{"formula": "BeF₂", "sg": "I4̄2d", "xc": "B1WC", "volume per atom [Å3/atom]": 13, "measured": "BeF2 (P6222): volume = 12.43 Å³/atom (diffraction)"}
{"formula": "PbBiF₅", "sg": "C2/c", "xc": "SevenNet-0 (machine-learned potential)", "volume per atom [Å3/atom]": 22}
{"formula": "Ba₂Nb₂O₇", "sg": "C2/m", "case": "at 8 GPa", "xc": "SevenNet-l3i5 (machine-learned potential)", "volume per atom [Å3/atom]": 16}
{"formula": "In₂Sb₂S₃Se₃", "sg": "R3m", "xc": "r2SCAN+D3(BJ)", "volume per atom [Å3/atom]": 25}
{"formula": "rock-salt ScAs", "sg": "Fm3̄m", "xc": "DFT-r2SCAN", "volume per atom [Å3/atom]": 21, "measured": "volume = 20.39 Å³/atom (diffraction)"}
{"formula": "Sc₃CoIn₂", "sg": "P4/mmm", "xc": "MACE-MPA-0 (machine-learned potential)", "volume per atom [Å3/atom]": 20}
{"formula": "CaZrGa", "sg": "P4/nmm", "xc": "vdW-DF3-opt2", "volume per atom [Å3/atom]": 25}
{"formula": "VAgZn₂", "sg": "P4/mmm", "xc": "rMS-RPBEl", "volume per atom [Å3/atom]": 15}